Task: estimate the r²SCAN result for hexagonal NaPbSb (space group No. 186).
Answer: cell volume per atom 32.5 Å3/atom

Q: What does HSE give for Zr2TiCo2Si3 (space group Cmc21) (+2% biaxial strain in the (001) plane)?
A: The electronic density of states near the Fermi level (within about 0.4 eV) is 0.515 states/eV per atom, the strain energy per atom is 13.47 meV/atom and the avg. in-plane stress (+ = tension) is 7.060 GPa.

Q: What does M06-SX give for triclinic Ba$_{2}$Cu$_{4}$Sn$_{2}$SeS$_{5}$Te$_{2}$ (space group No. 1)?
A: The computed lowest direct bandgap is 1.980 eV.

Q: What does MS-PBEl give for orthorhombic Fe$_{2}$AlB$_{2}$ (space group No. 65) (ε = +3.6% along [100], all other strain components zero)?
A: The total magnetic moment per atom is 0.58 μ_B/atom.
Experimentally, Fe2AlB2 (Cmmm) has a net moment of 0.48 μB/atom (at 2 K, by magnetometry, on a single crystal).

Task: estimate the MACE-MPA-0 (machine-learned potential) result for rhombohedral Cd$_{2}$InSbO$_{6}$ (space group No. 146) (uniaxially strained by +1.5% along [0001]).
Answer: cell volume per atom 13.1 Å3/atom

Q: What does HSE give for B1 ZnO (uniaxially strained by -0.5% along [111])?
A: The computed lowest direct bandgap is 3.901 eV, the strain energy per atom is 0.167 meV/atom and the uniaxial stress σ (positive in tension) is -1.268 GPa.
When unstrained ZnO (wurtzite, P63mc) is measured, the band gap is 3.4 eV (300 K).

Q: What does GGA-PBEsol give for orthorhombic Sc$_{2}$S$_{3}$ (space group No. 70) (uniaxially strained by -0.8% along [001]) (remark: doubtful)?
A: The electron effective mass m* is 0.41 m0.

Q: What does MACE-MPA-0 (machine-learned potential) give for Ba3Ga2Ge2 (space group Immm) (-2.4% biaxial strain in the (001) plane)?
A: The cell volume per atom is 30.5 Å3/atom.

Task: estimate the r²SCAN result for alpha-cristobalite SiO$_{2}$.
Answer: mean NN distance 1.612 Å, unit-cell parameter c 6.937 Å and minimum distance from Si to any other atom 1.612 Å
In experiments on it, a = 4.971, c = 6.928 Å (α-cristobalite).

Q: What does r²SCAN give for Cs2Li2RhO4 (space group Immm) (+1% biaxial strain in the (001) plane)?
A: The first-shell Cs bond distance (max.) is 3.716 Å and the ε$_{⊥}$ (normal to the (001) plane) is -0.505 %.

Q: What does GGA-PBEsol give for cubic Hf$_{3}$NbAl$_{12}$ (space group No. 229)?
A: The cell volume per atom is 16.5 Å3/atom.

Task: estimate the GGA-PBEsol result for double perovskite NaLa$_{2}$TaO$_{6}$ (ε$_{biax}$ = +2.4% in the (100) plane, all other strains zero) (remark: doubtful).
Answer: electron effective mass m* 2.38 m0